Simulation summary

We ran vdW-DF2 on a (0001) slab of ilmenite CdSnO<sub>3</sub> (15.0 Å slab) (remark: doubtful: it includes the strain energy of another functional's geometry) and found that its specific surface energy is 0.85 J m-2.
When the (100) surface of CaNi2Si2 (I4/mmm) (4.0 Å film) is calculated with LDA, the computed band gap E<sub>g</sub> is 0.00 eV.
We ran PBEsol on IrCoAl2 (P4/mmm) and found that its average DOS within approximately ±0.4 eV of the Fermi level is 0.327 states/eV per atom, its spin polarisation in the vicinity of the Fermi level is 10.50 % and its highest spin magnetic moment among all atomic sites is 0.245 μ_B.
We ran PET-OMAD-S (machine-learned potential) on Ta<sub>2</sub>NbW<sub>3</sub>C<sub>5</sub> (P1) and found that its Hill shear modulus is 169.0 GPa, its VRH Young's modulus is 430.8 GPa, its highest Γ-point phonon frequency of the simulation cell is 737.2 cm-1, its enthalpy of mixing ΔH<sub>mix</sub> from the Cm end members Nb<sub>3</sub>W<sub>3</sub>C<sub>5</sub> and Ta<sub>3</sub>W<sub>3</sub>C<sub>5</sub> is -0.301 meV per atom, its Poisson's ratio from the Hill-averaged bulk and shear moduli is 0.275 and its polycrystalline longitudinal sound velocity is 6.151 km/s.
We ran PBEsol on a (001) slab of Li<sub>2</sub>AgSn<sub>2</sub> (I4<sub>1</sub>/amd) (14.9 Å slab) and found that its E<sub>vac</sub> − E<sub>F</sub> is 3.98 eV.
We ran WC on cubic ZrN and found that its average DOS within approximately ±0.4 eV of the Fermi level is 0.325 states/eV per atom, its Hill shear modulus is 161.1 GPa, its VRH Young's modulus is 402.9 GPa, its elastic constant C<sub>11</sub> is 579.9 GPa, its elastic constant C<sub>12</sub> is 113.7 GPa and its elastic constant C<sub>44</sub> is 125.3 GPa. Measurements on it find a shear modulus of 153 GPa (rock salt, average shear modulus), a Young's modulus of 340 GPa (sound velocity), a C11 of 471 GPa (rock salt), a C12 of 88 GPa (295 K, neutron scattering) and a C44 of 138 GPa (rock salt).
We ran PW91 on ordered Ga<sub>0.75</sub>Al<sub>0.25</sub>N (Pm) and found that its computed band gap E<sub>g</sub> is 2.45 eV. Measurements on Ga0.75Al0.25N (alloy, P63mc) find a band gap of 3.95 eV (film, 106 nm, 300 K, spectroscopic ellipsometry).
We ran PBEsol on D019 NbCo<sub>3</sub> and found that its average DOS within approximately ±0.2 eV of the Fermi level is 0.999 states/eV per atom.
We ran PBE+D3(BJ) on a sheet of 2H-PbI2 (P-3m1) (1 layer) and found that its hole conductivity effective mass (directional harmonic mean) is 1.160 m0.
We ran PBEsol on a (010) slab of Ge<sub>5</sub>C<sub>3</sub> (Cm) (8.4 Å slab) and found that its average DOS within approximately ±0.2 eV of the Fermi level is 0.179 states/eV per atom.
We ran HSE06@PBE on the (010) surface of MgSnO2 (P21/m) (3.6 Å film) and found that its conduction band minimum below the vacuum level is 2.68 eV.
When the (112̄0) surface of rhombohedral gallium vanadium carbide GaVC₂ (R3m, no. 160) (6.5 Å slab) is calculated with LDA (remark: doubtful: it includes the strain energy of another functional's geometry), the specific surface energy is 2.17 J m-2.
We ran r2SCAN on TlIn<sub>3</sub>S<sub>4</sub> (I-42m) and found that its m<sub>e</sub>* is 0.56 m0.
When a neutral Li-site vacancy (V<sub>Li</sub>) (13-fold site) in Li<sub>2</sub>Si (R-3m) (simulation box of 24 atoms) is calculated with r²SCAN+D3(BJ), the average DOS within approximately ±0.4 eV of the Fermi level is 0.174 states/eV per atom.
We ran LDA on a Bi substitutional on Te (Bi<sub>Te</sub>) in Sn<sub>2</sub>S<sub>2</sub>SeTe (P3m1) (1 in every 4, with -2% equibiaxial strain parallel to (0001) in the ordered crystal's frame) and found that its average DOS within approximately ±0.4 eV of the Fermi level is 0.276 states/eV per atom.
When a H substitutional on O (H<sub>O</sub>) (site 2 of 4) in YTaO<sub>4</sub> (P2<sub>1</sub>) (1 out of 16) is calculated with r²SCAN+D3(BJ)-ATM, the net spin magnetization integrated over the cell is 1 μ_B and the highest spin magnetic moment among all atomic sites is 0.202 μ_B.